DFT results

Formula & Symmetry & Case & measured & Functional & Remark & Result \\
\hline
GaYN2 & P-4m2 & - & - & r2SCAN meta-GGA & - & volume 15 Å³/atom \\
Zr$_2$PbBaO$_6$ & Pmm2 & under uniaxial strain of -3.6% in the [100] direction & - & PET-OMat-S (machine-learned potential) & - & energy relative to the unstrained cell 12.28 meV/atom; uniaxial stress, positive in tension -6.806 GPa \\
tetragonal scheelite bismuth vanadate & I4$_1$/a & starting from the C2/c structure & - & AM05 & doubtful: it includes the strain energy of another functional's geometry & energy relative to the I41/a structure -0.020 meV/atom \\
cadmium zirconate (CdZrO$_3$) & R3c & under uniaxial strain of +1.5% in the [1$\bar{1}$00] direction & - & HSE06@PBE & - & theoretical band gap 4.1 eV \\
Al$_3$NiAg & R3m & - & - & MACE-MPA-0 (machine-learned potential) & - & lowest optical phonon at the zone centre (negative if imaginary) 67.91 cm⁻¹ \\
Ni4MnVO8 & Imm2 & - & - & PBE+U & - & net moment 0.3 μB/atom \\
Ru$_3$NbO$_8$ & R$\bar{3}$ & under uniaxial strain of -3.6% in the [1$\bar{1}$00] direction & - & DFT (PBE) & - & volume 10 Å³/atom \\
lanthanum scandate (LaScO$_3$) & P3m1 & - & LaScO3 (Pnma): band gap = 6.0 eV (onset of optical conductivity) & GW (G₀W₀@PBE) & - & theoretical smallest direct gap 5.572 eV \\
lithium niobite (LiNbO$_2$) & - & biaxial ε$_∥$ = -0.5%, (0001) plane & - & GW (G₀W₀@PBE) & - & theoretical smallest direct gap 2.422 eV \\
PdFeMn$_2$ & P4/mmm & - & - & SevenNet-l3i5 (machine-learned potential) & - & shear modulus (Hill average) 47.63 GPa; Young's modulus (Hill average) 131.3 GPa; elastic constant C11 209.8 GPa; elastic constant C12 132.5 GPa; elastic constant C13 177.3 GPa; elastic constant C33 299.4 GPa \\
Ni$_2$Pt$_2$SiGe$_3$ & Pm & biaxial ε$_∥$ = +3%, (010) plane & - & r2SCAN meta-GGA & - & density of states within about 0.2 eV of the Fermi level 0.311 states/eV per atom; energy relative to the unstrained cell 15.96 meV/atom; mean in-plane stress, positive in tension 5.329 GPa \\
D019 SnFe$_3$ & - & ferromagnetically ordered & - & MS2 & doubtful: it includes the strain energy of another functional's geometry & energy of formation 0.0 eV/atom \\